crystal  space group  system  method  result  measured
NaMgSb  P4/nmm  -3.6% (001) biaxial strain  SevenNet-l3i5 (machine-learned potential)  cell volume per atom 27 Å3/atom  unstrained NaMgSb (P4/nmm): volume 27.57 Å³/atom (diffraction)
cubic perovskite CsCaCl3  Pm-3m  +3% biaxial strain in the (110) plane, other dimensions held  PET-MAD-S 1.6+D3(BJ) (machine-learned potential)  strain energy 10.58 meV atom⁻¹; mean biaxial stress (tension positive) 1.688 GPa  -
MgHgSeTe  R3m  -  PBE  cell volume per atom 32 Å3/atom  -
InAlO3  R-3c  -  PBE+D3(BJ)  hole conductivity effective mass (directional harmonic mean) 1.760 m_0  -
Mg2GeO2Te2  Cm  -  PBEsol  cell volume per atom 20 Å3/atom  -
fluorite CaF2  -  -  GW (G0W0 from PBE)  theoretical bandgap 10.6 eV  band gap 12.2 eV (fluorite, low temperature)
Ti2W2Cu  Cm  [010] axis strained by +2%, remaining dimensions unchanged  LDA  D(E) averaged from about 0.2 eV below to about 0.2 eV above E_F 1.028 states/eV per atom  -
TaNbC2  P4/mmm  -0.75% biaxial strain in the (110) plane  PBEsol  unit cell dimension a 3.134 Å; c-axis length 4.409 Å; ρ 11.42 g/cm^3; nearest-neighbor distance averaged over all atoms 2.204 Å; minimum first-shell coordination distance d_min of C 2.204 Å; d_max from C to its first coordination shell 2.227 Å  -
cubic CdSe  F-43m  -0.75% (111) biaxial strain  PBE+D3(BJ)  cell volume per atom 28 Å3/atom  unstrained CdSe (P63mc): volume 28.05 Å³/atom (diffraction)
ScGa2Al2N5  P-1  -  HSE06  theoretical bandgap 3.4 eV  -
GaAlNSb  R3m  -  PBE  ρ 4.908 g/cm^3; nearest-neighbor distance averaged over all atoms 2.137 Å; unit cell dimension a 3.715 Å; c-axis length 19.74 Å; mean Sb-site bond distance (CN = 4) 2.648 Å  -
TaSiC2  P3m1  -  PBE  enthalpy of formation 0.0 eV per atom  -